DFT results

grossite calcium dialuminate | PBE+D3 | volume per atom 12.5 Å³ per atom; vs lab value: volume 12.43 Å³/atom (diffraction)
MgCu2-type GdAl2 | r2SCANh | elastic constant C33 182 GPa | elastic constant C44 70.1 GPa | elastic constant C66 70.1 GPa; vs lab value: C44 64.61 GPa (4 K, measured elastic constants)
NaV2O5 (#59) | HSE06+D3 | volume per atom 11.6 Å³ per atom; vs lab value: volume 12.25 Å³/atom (295 K, diffraction)
kyawthuite (BiSbO4) (C2/c) | revPBE (remark: the highest polar mode's) | ω_TO(Γ) 633 cm^-1
cotunnite-type barium hydride | optB86b-vdW | lattice parameter a 6.725 Å | lattice parameter b 4.116 Å | lattice parameter c 7.805 Å; vs lab value: a = 6.782, b = 4.16, c = 7.843 Å (orthorhombic cotunnite-type, 298 K, Pnma setting, neutron powder diffraction, on the paper's own axes)
barium zinc oxysulfide (BaZnOS) (#63) | B3LYP | computed E_g (direct) 3.80 eV
Na3Sn2ClF6 (#167), at the r2SCAN geometry | evGW0 | computed E_g (direct) 6.29 eV
inverse spinel copper ferrite (#74) | RPBE | net magnetic moment μ 0.14 μ_B/atom; vs lab value: CuFe2O4 (phase not stated): saturation moment per atom 0.186 μB (0 K, annealed at 360 °C)
Li2WO4 (R-3) | LDA | lattice parameter a 14.043 Å | lattice parameter c 9.379 Å; vs lab value: a = 14.361 Å (trigonal, 300 K, powder XRD)
Ag5SbS4 (Cmc21) | MS2 (remark: it relaxed far from the starting structure) | formation energy -0.05 eV per atom
rhombohedral praseodymium aluminate | AM05 | isotropic modulus of rigidity 114 GPa | polycrystalline Young's modulus E 286 GPa | Poisson's ratio (polycrystalline average) 0.258 | elastic constant C11 352 GPa | elastic constant C12 138 GPa | elastic constant C13 101 GPa
CuCd(SeO3)2 (P21/c) | r2SCAN | computed E_g 1.74 eV
hexagonal close-packed zinc | r2SCAN+D3 | isotropic modulus of rigidity 49.4 GPa | polycrystalline Young's modulus E 125 GPa | Poisson's ratio (polycrystalline average) 0.268 | elastic constant C11 213 GPa | elastic constant C12 53.3 GPa | elastic constant C13 73.4 GPa; vs lab value: shear modulus 43 GPa (low reliability), Young's modulus 108 GPa (298 K), Poisson's ratio 0.24 (polycrystalline average), C11 164 GPa (hexagonal, single crystal), C12 34.2 GPa (hcp), C13 50.1 GPa (single crystal, 298 K, adiabatic)
PbCu2O2 (C2/c), on the r2SCAN structure | DD-RSH-CAM with spin-orbit coupling | computed E_g 1.82 eV; vs lab value: band gap 1.7 eV (powder, optical measurement)
scheelite SrWO4 (I41/a) | r2SCANh | highest phonon frequency as q → 0 including the nonanalytic term 951 cm^-1
NaInTe2 (#140) | revPBE+D3 | lattice parameter a 8.090 Å | lattice parameter c 7.111 Å; vs lab value: a = 8.33 Å